First-principles data

CsLa2AgSe4 in Cmcm | HSE06 hybrid DFT | computed direct band gap 2.17 eV | computed fundamental gap including spin–orbit effects 2.04 eV
MnTa3S6 in P6322 | r2SCAN+rVV10 | net magnetization 0.43 μ_B/atom
wurtzite MnO in P63mc | r2SCAN+U | formation energy per atom -1.97 eV per atom [lab value: MnO (cubic, Fm-3m): formation enthalpy -385 kJ/mol (298 K)]
HfHgAl in P2/m | r2SCAN meta-GGA | average volume per atom 20.0 Å^3/atom
Na14Li in P42/mnm | r2SCAN meta-GGA | bulk modulus B0 8 GPa
La6NbO12 in R-3 | r2SCAN meta-GGA | largest local moment 0.15 μB | saturation magnetic polarisation Js 0.04 T | magnitude of the spin polarization at the Fermi level 100 % | energy gain of the FM state over the most stable alternative spin configuration 11 meV per magnetic atom
LiSr2Mg2AlN4 in P21/m, (12-1) facet | r2SCAN meta-GGA | ionization potential 3.05 eV
KBaMgMn2As3 in P4/nmm | r2SCAN+rVV10 | largest local moment 4.00 μB | saturation magnetic polarisation Js 0.00 T | energy gain of the FM state over the most stable alternative spin configuration -413 meV per magnetic atom
SrMnHf2S6 in C2/m | HSE06 hybrid DFT | computed bandgap 2.14 eV
LiBaAl3N4 in P-1, (100) facet | r2SCAN+rVV10 | ionization potential 2.33 eV
Ho6ScSe8 in Fm-3m | r2SCAN meta-GGA | average volume per atom 24.3 Å^3/atom
LiTa5Os4 in C2/m | r2SCAN meta-GGA | average volume per atom 15.8 Å^3/atom
Mg22SnTe24 in Pmm2 | r2SCAN meta-GGA | net magnetization 0.00 μ_B/atom
PbO2 in P-3m1 | r2SCAN+rVV10 | bulk modulus B0 63 GPa [lab value: PbO2 (P42/mnm): bulk modulus 170 GPa]
La4Ga3IrO12 in P21/c | r2SCAN meta-GGA | formation energy per atom -2.78 eV per atom
stibioclaudetite (SbAsO3) in P21/c | r2SCAN+rVV10 | average volume per atom 15.9 Å^3/atom [lab value: volume 16.22 Å³/atom (diffraction)]
HfNiAl in Imma, (013) surface, no spin | r2SCAN meta-GGA | work function φ 4.04 eV
VFeRuAl in P4/nmm, (113) facet, without spin polarization | r2SCAN meta-GGA | surface energy σ 3.33 J m-2
MnAl2B in Pmmm | r2SCAN meta-GGA | mass density 4.21 g/cm3 | decomposition energy (negative if stable) 49 meV per atom | atomization energy per atom 4.35 eV per atom | D(EF) 0.40 per eV per atom
Hf4AsN4Te in P-3m1 | r2SCAN meta-GGA | bulk modulus B0 152 GPa
TaMo5HTe8 in P31 | r2SCAN meta-GGA | mass density 7.46 g/cm3 | decomposition energy (negative if stable) 28 meV per atom | atomization energy per atom 4.08 eV per atom | D(EF) 0.42 per eV per atom
RuSbAs in P212121 | r2SCAN meta-GGA | formation energy per atom -0.34 eV per atom
CoCrO3 in R3c, (0001) surface | r2SCAN meta-GGA | surface energy σ 1.81 J m-2
LiCaAlP2 in P2/m | r2SCAN meta-GGA | average volume per atom 19.3 Å^3/atom